Calculated properties

r2SCAN meta-GGA gives LiYTe2 (space group R3m) a formation energy of -1.26 eV/atom.
PBE+D3(BJ) gives Pb9TiO11 (space group P4) a mean electron effective mass of 0.46 m_e.
DFT (PBE) predicts that Li2PbNb2O7 (space group I4/mmm) has a mean electron effective mass of 0.45 m_e.
r2SCAN meta-GGA gives inverse perovskite Lu3InN a volume of 20.4 Å³/atom. When it is measured, the volume is 20.39 Å³/atom (diffraction).